r2SCAN gives Pb$_{4}$PBiO in No. 107 a volumetric mass density of 9.238 g/cm³, an average nearest-neighbour interatomic distance of 2.617 Å, a lattice constant a of 4.810 Å, a c-axis lattice parameter of 16.85 Å and a mean first-shell distance at the Pb site of 2.472 Å.
HSE06 gives Pb2SeTe in R-3m (+3% biaxial strain in the (0001) plane, other dimensions held) a calculated minimum direct band gap of 1.099 eV, an E$_{strain}$ of 17.38 meV per atom and an average in-plane stress (tensile positive) of 2.731 GPa. Experimentally, unstrained PbSe0.5Te0.5 (alloy, Fm-3m) has a band gap of 0.3 eV (300 K, optical gap).
PBEsol predicts that Lu$_{2}$BiAsO$_{8}$ in No. 5 (-1.2% biaxial strain in the (001) plane) has an E$_{strain}$ of 2.703 meV per atom and an average in-plane stress (tensile positive) of -3.082 GPa.
MACE-MPA-0 (machine-learned potential) predicts that ScMn$_{2}$Si$_{2}$ in No. 139 has a volume of 14.6 Å³/atom.
PBEsol predicts that VPd2Pt in P4/mmm (-2.4% biaxial strain in the (100) plane) has a near-Fermi-level density of states (DOS, window half-width ≈ 0.2 eV) of 1.044 states/eV per atom, a mean carrier speed at the Fermi energy of 2.447 10⁵ m/s, a spin polarization around the Fermi energy of 84.57 %, a largest single-site spin moment (m$_{max}$) of 1.302 μB, an E$_{strain}$ of 17.40 meV per atom and an average in-plane stress (tensile positive) of -8.401 GPa.
EAM (force field) predicts that PtAu$_{5}$ in No. 12 (at 4 GPa) has a lowest optical phonon frequency at Γ (imaginary shown as negative) of 44.98 cm-1.
HSE06 gives W in Im-3m (+1.5% uniaxial strain along [110]) a calculated E$_{gap}$ of 0.00 eV. As measured, unstrained W (Im-3m) has a band gap of 0 eV (a metal, no gap).
optPBE-vdW predicts that gallium monotelluride in No. 42 has a volume of 32.7 Å³/atom. Experiment gives GaTe (C2/m) a volume of 29.94 Å³/atom (diffraction).
PBEsol gives chalcopyrite BeGeP$_{2}$ a ΔH$_{f}$ of -0.28 eV atom⁻¹.
PBEsol predicts that c-boron monoarsenide (+1% uniaxial strain along [001]) has a volume of 13.7 Å³/atom. As measured, unstrained BAs (F-43m) has a volume of 13.63 Å³/atom (diffraction).
r2SCAN gives HgCdC$_{4}$N$_{4}$S$_{4}$ in No. 82 (-1.5% uniaxial strain along [100]) a volumetric mass density of 3.171 g/cm³, an average nearest-neighbour interatomic distance of 1.475 Å, a minimum first-shell coordination distance d$_{min}$ of N of 1.166 Å, a longest N–X distance (X = first-shell neighbor) of 1.166 Å and a strain averaged over the two transverse directions of 0.585 %. Measurements on unstrained HgCdC4N4S4 (tetragonal, I-4) find a density of 3.254 g/cm³ (X-ray density).
SevenNet-l3i5 (machine-learned potential) predicts that Au$_{2}$Ga$_{2}$Te$_{3}$Se in No. 5 (-3.6% biaxial strain in the (001) plane, other dimensions held) (remark: without LO-TO splitting) has a top zone-centre optical mode of 208 cm-1.